DFT results

[WC] beta-HgS (F-43m): isotropic aggregate V_P = 3.252 km/s, polycrystalline shear wave velocity = 1.413 km/s, Debye temperature from elastic wave velocities = 161.2 K [measured: HgS (cinnabar, P3121): longitudinal speed of sound 2.4 km/s, transverse speed of sound 1.27 km/s; HgS (phase not stated): Debye temperature 152 K (calorimetric, extrapolated to 0 K)]
[SevenNet-l3i5 (machine-learned potential)] rock-salt SnSe: isotropic aggregate V_P = 3.600 km/s, polycrystalline shear wave velocity = 1.903 km/s, Debye temperature from elastic wave velocities = 209.0 K [measured: SnSe (Pnma): longitudinal speed of sound 2730 m/s (ultrasonic pulse echo), transverse speed of sound 1250 m/s, or 1.25 km/s (ultrasonic pulse echo); SnSe (orthorhombic Pnma): Debye temperature 206 K (single crystal, calorimetric, heat capacity)]
[SevenNet-l3i5 (machine-learned potential)] vacancy-ordered double perovskite Cs₂MoCl₆: isotropic aggregate V_P = 2.219 km/s, polycrystalline shear wave velocity = 1.130 km/s, Debye temperature from elastic wave velocities = 117.6 K
[PET-OMat-S (machine-learned potential)] CaAu₂Cd (Fm-3m, cubic): isotropic aggregate V_P = 2.826 km/s, polycrystalline shear wave velocity = 1.241 km/s, Debye temperature from elastic wave velocities = 149.2 K
[MACE-MPA-0 (machine-learned potential)] ScNiAs (F-43m, cubic): isotropic aggregate V_P = 6.123 km/s, polycrystalline shear wave velocity = 3.365 km/s, Debye temperature from elastic wave velocities = 439.2 K
[PBEsol] L10 PdNi: isotropic aggregate V_P = 5.400 km/s, polycrystalline shear wave velocity = 2.732 km/s, Debye temperature from elastic wave velocities = 392.0 K
[PBEsol] Mg₂Sn (Fm-3m, cubic), at the lattice parameters of Mg₂Ge: isotropic aggregate V_P = 5.597 km/s, polycrystalline shear wave velocity = 2.943 km/s, Debye temperature from elastic wave velocities = 352.3 K
[PET-MAD-S 1.6 (machine-learned potential)] Au₂O in the cuprite structure: isotropic aggregate V_P = 2.889 km/s, polycrystalline shear wave velocity = 0.192 km/s, Debye temperature from elastic wave velocities = 25.06 K
[PET-MAD-S 1.6 (machine-learned potential)] perovskite KMgF₃ (Pm-3m, cubic): isotropic aggregate V_P = 6.917 km/s, polycrystalline shear wave velocity = 4.095 km/s, Debye temperature from elastic wave velocities = 580.8 K [measured: longitudinal speed of sound 6.669 km/s (perovskite, single crystal, 293 K, Hill average of single-crystal constants, ultrasonic pulse), transverse speed of sound 3.934 km/s (cubic perovskite, 293 K, Hill average of single-crystal elastic constants, ultrasonic pulse), Debye temperature 570 K (120 K, from elastic constants, VRH average of Reshchikova's)]
[MACE-MPA-0 (machine-learned potential)] LaZn (Pm-3m): isotropic aggregate V_P = 3.386 km/s, polycrystalline shear wave velocity = 1.855 km/s, Debye temperature from elastic wave velocities = 206.2 K
[r2SCAN] wurtzite SiGe (P63mc): isotropic aggregate V_P = 6.611 km/s, polycrystalline shear wave velocity = 4.030 km/s, Debye temperature from elastic wave velocities = 477.4 K
[CHGNet 0.3.0 (machine-learned potential)] sphalerite (ZnS): isotropic aggregate V_P = 4.387 km/s, polycrystalline shear wave velocity = 1.982 km/s, Debye temperature from elastic wave velocities = 244.3 K [measured: longitudinal speed of sound 5.38 km/s (sphalerite, isotropic polycrystal average), transverse speed of sound 2.776 km/s (295 K, Voigt-Reuss-Hill average of measured elastic constants), Debye temperature 310 K (sphalerite)]